Simulation summary

| formula | space group | case | functional | remark | result | experiment |
|---|---|---|---|---|---|---|
| trigonal ScGa$_2$Al$_3$N$_6$ | P3m1 | - | evGW0@r²SCAN | - | calculated width of the largest electronic gap close to E$_F$ 4.476 eV; calculated highest occupied to lowest unoccupied eigenvalue gap 4.476 eV | - |
| Cd2Hg2Se3Te | P3m1 | neutral Hg vacancy (next to 4 Se), 32-atom cell | HSE06 | - | calculated width of the largest electronic gap close to E$_F$ 0.657 eV; calculated highest occupied to lowest unoccupied eigenvalue gap 0.000 eV | - |
| rhombohedral CsClF$_6$ | R$\bar{3}$ | neutral interstitial Li (Li$_{\mathrm{i}}$), periodic cell with 24 atoms | r²SCAN+D3(BJ)-ATM | - | calculated width of the largest electronic gap close to E$_F$ 1.448 eV; calculated highest occupied to lowest unoccupied eigenvalue gap 1.448 eV | - |
| HfSnS4 | P3m1 | neutral S vacancy (site 4 of 8), 48-atom cell | LDA | - | calculated width of the largest electronic gap close to E$_F$ 0.498 eV; calculated highest occupied to lowest unoccupied eigenvalue gap 0.498 eV | - |
| orthorhombic Mg$_2$C$_3$ | Pnnm | Sr dopant on a Mg site (Sr$_{\mathrm{Mg}}$), 1 out of 16 | HSE06 | - | calculated width of the largest electronic gap close to E$_F$ 2.268 eV; calculated highest occupied to lowest unoccupied eigenvalue gap 2.268 eV | - |
| monoclinic Li$_4$Sr$_3$Si$_2$N$_6$ | C2/m | neutral Li vacancy defect (Vac$_{\mathrm{Li}}$), periodic cell with 45 atoms | HSE06 | - | calculated width of the largest electronic gap close to E$_F$ 3.334 eV; calculated highest occupied to lowest unoccupied eigenvalue gap 0.000 eV | - |
| monoclinic Sr$_4$PSbI$_2$ | P2/m | Sn dopant on a Sb site (Sn$_{\mathrm{Sb}}$), 1 out of 4 | HSE06 | - | calculated width of the largest electronic gap close to E$_F$ 0.843 eV; calculated highest occupied to lowest unoccupied eigenvalue gap 0.843 eV; net spin magnetic moment per cell 1 Bohr magnetons; highest spin moment of any atom 0.397 Bohr magnetons | - |
| monoclinic CaSnBr$_4$ | C2/m | - | r²SCAN0 | - | calculated width of the largest electronic gap close to E$_F$ 4.207 eV; calculated highest occupied to lowest unoccupied eigenvalue gap 4.207 eV | - |
| tetragonal KNaMg$_2$P$_2$ | P4mm | neutral K antisite on the Na site (K$_{\mathrm{Na}}$), periodic cell with 24 atoms | HISS | - | calculated width of the largest electronic gap close to E$_F$ 2.613 eV; calculated highest occupied to lowest unoccupied eigenvalue gap 2.613 eV | - |
| triclinic Ge$_2$Bi$_2$Te$_5$ | P1 | As dopant on a Te site (As$_{\mathrm{Te}}$) (site 10 of 10), 1 out of 20 | HSE06 | - | calculated width of the largest electronic gap close to E$_F$ 0.543 eV; calculated highest occupied to lowest unoccupied eigenvalue gap 0.000 eV | - |
| triclinic Fe$_3$Al$_2$Si$_3$ | P$\bar{1}$ | Na dopant on a Fe site (Na$_{\mathrm{Fe}}$) (8-fold site), 1 out of 18 | r2SCAN | doubtful | calculated width of the largest electronic gap close to E$_F$ 0.274 eV; calculated highest occupied to lowest unoccupied eigenvalue gap 0.274 eV | undoped Fe3Al2Si3 (P-1): band gap 0.18 eV (polycrystal, Arrhenius plot of resistivity) |
| monoclinic In$_5$AlP$_5$As | Cm | neutral Al antisite on the In site (Al$_{\mathrm{In}}$) (site 5 of 5), periodic cell with 36 atoms | HSE06 | - | calculated width of the largest electronic gap close to E$_F$ 1.585 eV; calculated highest occupied to lowest unoccupied eigenvalue gap 1.585 eV | - |
| triclinic HgZnTe$_2$ | P1 | - | evGW0@r²SCAN | - | calculated width of the largest electronic gap close to E$_F$ 0.827 eV; calculated highest occupied to lowest unoccupied eigenvalue gap 0.827 eV | - |
| scheelite LuPO$_4$ | - | Mg dopant on a Lu site (Mg$_{\mathrm{Lu}}$), 1 out of 4 | HSE06 | - | calculated width of the largest electronic gap close to E$_F$ 6.949 eV; calculated highest occupied to lowest unoccupied eigenvalue gap 0.382 eV; net spin magnetic moment per cell 1 Bohr magnetons; highest spin moment of any atom 0.190 Bohr magnetons | undoped LuPO4 (I41/amd): optical gap 8.6 eV (host exciton creation energy) |
| YTaN2O | Pmc21 | neutral N vacancy (site 1 of 2), 40-atom cell | LDA | - | calculated width of the largest electronic gap close to E$_F$ 1.266 eV; calculated highest occupied to lowest unoccupied eigenvalue gap 0.000 eV | undoped YTaN2O (alloy, Pnma): band gap 2.1 eV (diffuse reflectance) |
| Mg3ZnO4 | C2/m | neutral O vacancy (site 2 of 4), 32-atom cell | r2SCAN | - | calculated width of the largest electronic gap close to E$_F$ 2.485 eV; calculated highest occupied to lowest unoccupied eigenvalue gap 2.485 eV | - |
| orthorhombic CaN$_6$ | Fddd | - | r²SCAN+D3(BJ)-ATM | - | calculated width of the largest electronic gap close to E$_F$ 3.909 eV; calculated highest occupied to lowest unoccupied eigenvalue gap 3.909 eV | - |
| willemite-type Zn$_2$GeO$_4$ | - | - | r²SCAN+D3(BJ)-ATM | - | calculated width of the largest electronic gap close to E$_F$ 2.753 eV; calculated highest occupied to lowest unoccupied eigenvalue gap 2.753 eV | band gap 4.9 eV (300 K) |
| wurtzite-stannite CZGeS | Pmn2_1, No. 31 | - | CAM-B3LYP | - | calculated width of the largest electronic gap close to E$_F$ 4.520 eV; calculated highest occupied to lowest unoccupied eigenvalue gap 4.520 eV | band gap 2.25 eV (wurtz-stannite, direct) |
| orthorhombic Na$_3$NpO$_4$ | Fmmm | N dopant on an O site (N$_{\mathrm{O}}$) (site 2 of 3), 1 out of 16 | PBEsol | - | calculated width of the largest electronic gap close to E$_F$ 1.147 eV; calculated highest occupied to lowest unoccupied eigenvalue gap 0.000 eV | - |
| β′-MoO$_3$ | - | - | DD-r²SCANH | - | calculated width of the largest electronic gap close to E$_F$ 2.916 eV; calculated highest occupied to lowest unoccupied eigenvalue gap 2.916 eV | MoO3 (orthorhombic layer structure, Pbnm, Pnma): band gap 3.05 eV (298 K) |
| monoclinic ZnN$_2$F$_2$ | C2/m | C dopant on a N site (C$_{\mathrm{N}}$), 1 out of 14 | LDA | - | calculated width of the largest electronic gap close to E$_F$ 3.538 eV; calculated highest occupied to lowest unoccupied eigenvalue gap 0.694 eV | - |
| Cs2SrCdCl6 | Fm-3m | - | BLYP | - | calculated width of the largest electronic gap close to E$_F$ 4.174 eV; calculated highest occupied to lowest unoccupied eigenvalue gap 4.174 eV | - |
| LiSr2AgO4 | P4/mmm | neutral O vacancy, 32-atom cell | LDA | - | calculated width of the largest electronic gap close to E$_F$ 0.281 eV; calculated highest occupied to lowest unoccupied eigenvalue gap 0.281 eV | - |